| Compound | Symmetry | Case | experiment | Method | Remark | Result |
|---|---|---|---|---|---|---|
| CaCuF4 | I4/mcm | - | - | r²SCAN | - | maximum local spin moment 0.757 μ_B |
| delafossite CuRhO2 | R-3m | Mn substituting for Rh, 1 in 7 | - | PBEsol | - | maximum local spin moment 3.598 μ_B |
| KTiSe2 | R3m | (11-20) surface, 7.5 Å film | - | HSE06 | - | maximum local spin moment 1.184 μ_B |
| calcite-type CNiO₃ | - | - | ordered moment = 1.9 μB (for Ni, at 4.5 K, by neutron diffraction, on a powder) | LDA | - | maximum local spin moment 1.492 μ_B |
| tetragonal Co₂EuSi₂ | I4/mmm, tetragonal | - | - | PBE | - | maximum local spin moment 6.403 μ_B |
| rhombohedral ClINi | R3m, rhombohedral | 2D sheet, thickness of 3 layers | - | LDA+U | - | maximum local spin moment 1.476 μ_B |
| cubic O₂Si | P2₁3, cubic | neutral V_Si (site 1 of 2), 24 atoms per supercell | - | r²SCAN | doubtful | maximum local spin moment 0.742 μ_B |
| trigonal AlCu₂GaO₄ | P3̄m1, trigonal | neutral V_Cu, 32 atoms per supercell | - | PBE | - | maximum local spin moment 0.141 μ_B |
| rhombohedral AsLi₆Sb | R3̄m, rhombohedral | neutral V_Sb, 32 atoms per supercell | - | r²SCAN | - | maximum local spin moment 0.026 μ_B |
| rhombohedral MnS | R3̄m, rhombohedral | - | MnS (α, Fm-3m): ordered moment = 5 μB (for Mn, low temperature, neutron diffraction) | PBE | - | maximum local spin moment 4.042 μ_B |
| hexagonal SSeV | P6₃mc, hexagonal | 2D sheet, 1 layer thick | - | PBE+D3(BJ) | - | maximum local spin moment 0.860 μ_B; density of states within about 0.2 eV of the Fermi energy 0.300 states/eV per atom; spin polarization near EF -8.02 % |
| Cr₂SSi₂Te₅ | - | 2D sheet | - | WC | - | maximum local spin moment 2.862 μ_B |
| tetragonal Cr₂MgO₄ | I4₁/amd, tetragonal | - | ordered moment = 1.94 μB (for Cr, neutron diffraction) | revTPSS | - | maximum local spin moment 2.760 μ_B |
| orthorhombic HfO₅W | Pmma, orthorhombic | Nb_W, sublattice concentration 1/4 | - | PBE | - | maximum local spin moment 0.102 μ_B |
| monoclinic CdCl₄Ni | C2/m, monoclinic | 2D sheet, 1 layer thick | - | LDA | - | maximum local spin moment 1.386 μ_B |
| K2NiF4-type MnO₄Sr₂ | - | - | ordered moment = 2.42 μB (K2NiF4 type, for Mn, along c, neutron diffraction) | r²SCAN | - | maximum local spin moment 2.731 μ_B |
| Bi4V4O15Cl | P1 | - | - | r²SCAN | - | maximum local spin moment 0.687 μ_B |
| trigonal AlAs₃Ga₂In₃P₃ | P31m, trigonal | neutral In_P, 36 atoms per supercell | - | PBE0 | - | maximum local spin moment 0.250 μ_B |
| orthorhombic O₃W | Cmcm, orthorhombic | neutral Hᵢ, 32 atoms per supercell | - | r²SCAN | doubtful | maximum local spin moment 0.808 μ_B |
| InS | - | neutral V_In in a sheet, 36 atoms per supercell | - | PBE | - | maximum local spin moment 0.062 μ_B |
| rhombohedral Cl₃Cr | R3̄, rhombohedral | - | ordered moment = 2.86 μB (for Cr, at 5.5 K, by neutron diffraction, on a single crystal) | RPBE | - | maximum local spin moment 2.730 μ_B |
| tolbachite (Cl₂Cu) | - | 2D sheet, 1 layer thick | - | rSCAN | - | maximum local spin moment 0.549 μ_B |
| rhombohedral LiNaNbO₆Sb | R3, rhombohedral | Mo_Sb, sublattice concentration 1/4 | - | PBE | doubtful | maximum local spin moment 0.357 μ_B |
| Br₄Cr₄OS₃ | - | 2D sheet | - | rev-vdW-DF2 | - | maximum local spin moment 2.974 μ_B |
| MnPtS4 | P2/m | sheet, 2 layers | - | LDA (VWN)+U | - | maximum local spin moment 3.425 μ_B |
| cubic F₃KMn | - | - | ordered moment = 5 μB (perovskite, for Mn) | mBJ | not the ground state | maximum local spin moment 4.656 μ_B |
| hexagonal Br₃CsTi | P6₃/mmc, hexagonal | - | - | SCAN | - | maximum local spin moment 1.581 μ_B |
| tetragonal F₂V (001) surface | P4₂/mnm, tetragonal | slab thickness = 4.9 Å | - | PBEsol | - | maximum local spin moment 2.184 μ_B |
| orthorhombic Al₂Co₃GeO₈ | Imm2, orthorhombic | - | - | HSE06 | - | maximum local spin moment 2.507 μ_B |
| half-Heusler BiGdPt | - | - | ordered moment = 7.6 μB (half-Heusler (MgAgAs type), for Gd, 0 K, neutron powder diffraction) | r²SCAN | doubtful | maximum local spin moment 6.819 μ_B |
| Ca16SCl31 | R3m | - | - | PBE+D3(BJ) | - | maximum local spin moment 0.597 μ_B |
| tetragonal Cr₂O₄Zn | I4₁/amd, tetragonal | - | - | LDA | - | maximum local spin moment 2.608 μ_B |